formula & symmetry & case & measured & method & calculated band-gap energy [eV] \\
\hline
NiPuC₂ & Amm2 & (010) surface plane, 6.8 Å thin film & - & hybrid DFT (HSE06) & 0.00 \\
PdPtSe₄ & C2/m & - & - & rVV10 & 0.00 \\
orthorhombic BeSiN₂ & Pna2₁ & (010) surface plane, 11.5 Å thin film & - & HLE17 & 4.03 \\
TaAgRb₂S₄ & Fddd & (010) surface plane, 13.5 Å thin film & - & HSEsol & 2.96 \\
Ga₄AuAgCu₂O₈ & C2/m & - & - & hybrid DFT (HSE06) & 2.06 \\
Ga₂Rh₄Mg₅ & P1̄ & - & - & HISS & 0.00 \\
GaNi₂P & - & thin film exposing the (010) face, thickness t ≈ 8 Å (ordered-cell indices) & - & hybrid DFT (HSE06) & 0.00 \\
HfN & P6₃/mmc & (101̄0) surface plane, 8.1 Å thin film & bulk HfN (Fm-3m): band gap = 0 eV (a metal, no gap) & MS-B86bl & 0.00 \\
Ni₄PtFeMn₄ & - & thin film exposing the (110) face, ≈9-Å-thick layer with the outermost Mn substituted by Co, indices in the ordered crystal's lattice basis & - & hybrid DFT (HSE06) & 0.00 \\
GaNiRuMg & F4̄3m & - & - & DFT (r2SCAN) & 0.00 \\
Nb₅Ta₄ & P3̄m1 & (101̄0) surface plane, 12.0 Å thin film & - & hybrid DFT (HSE06) & 0.00 \\
1T-PtS2 & P-3m1 & - & band gap = 0.95 eV & HSE06+D3(BJ) & 1.13 \\
MgScRhZn & F-43m & (110) surface, 4.5 Å film & - & hybrid DFT (HSE06) & 0.00 \\
Sn₂Pd₁₃ & P1̄ & (100) surface plane, 9.0 Å thin film & - & HSEsol & 0.00 \\
SnPO₃F & P2₁/c & - & - & DFT (LDA) & 3.23 \\
rock-salt PbTe & Fm3̄m & (110) surface plane, 13.7 Å thin film & bulk PbTe (rock salt, Fm-3m): band gap = 0.31 eV (300 K) & PBE0@PBE & 1.92 \\
MnTa & Pm3̄m & (110) surface plane, 10.7 Å thin film & - & HISS & 0.00 \\
Sn₂Nb & I4/mcm & (101) surface plane, 8.6 Å thin film & bulk Sn2Nb (Fddd): band gap = 0 eV (a metal, no gap) & optPBE-vdW & 0.00 \\
Zn₂Cd₃S₅ & - & thin film exposing the (100) face, ~8 Å thick ({110} of the parent cubic lattice) & - & DFT-PBEsol & 1.89 \\
TiVRuSn & F-43m & (110) surface, 6.7 Å film & - & HSE12s & 0.00 \\
Ti₂ZrC₃ & I4/mmm & (110) surface plane, 6.7 Å thin film & - & HISS & 0.00 \\
RhZn2Al6 & P-62m & (10-10) surface, 12.3 Å film & - & hybrid DFT (HSE06) & 0.00 \\
SrFe2Se4 & I4/m & - & - & hybrid DFT (HSE06) & 0.00 \\
V₃Ag₂S₆Te & P6̄2m & - & - & r²SCAN+rVV10 & 0.00 \\